Ga4Pt6La [#187] / r²SCAN / energy of formation: -0.87 eV per atom
cubic strontium titanium oxide / r2SCAN+U / energy of formation: -3.46 eV per atom [lab value: formation enthalpy -1653 kJ/mol (perovskite, galvanic cell measurements)]
SnTe (tin monotelluride) [#63] / optB86b-vdW / energy of formation: -0.27 eV per atom [lab value: SnTe (Fm-3m): formation enthalpy -60.7 kJ/mol (298 K)]
Ba2AgP2O8 [#12] / r2SCAN+rVV10 / energy of formation: -2.62 eV per atom
NbSe3 (niobium triselenide) [#11] / r2SCAN+rVV10 / energy of formation: -0.77 eV per atom
CuGeAsTe [#160] / HSE06+D3 / energy of formation: -0.01 eV per atom
W5Ge3 [#140] / r²SCAN / energy of formation: 0.23 eV per atom
Ti4C3N [I-43m], no spin / r²SCAN / energy of formation: -1.25 eV per atom
BiPdDy [#216] / r²SCAN / energy of formation: -1.07 eV per atom
Cs3P2I9 [#164] / r2SCAN+rVV10 / energy of formation: -0.84 eV per atom
Ti8C3N2 [#12] / r²SCAN / energy of formation: -1.18 eV per atom
In3Se4 [#166] / r2SCAN+rVV10 / energy of formation: -0.66 eV per atom
chalcopyrite SnCdSb2 / HSE06+D3 / energy of formation: 0.00 eV per atom
U3RbO9 [#191] / r²SCAN / energy of formation: -3.22 eV per atom
YB [#166] / r²SCAN / energy of formation: -0.42 eV per atom
face-centered cubic neodymium / r²SCAN / energy of formation: 0.01 eV per atom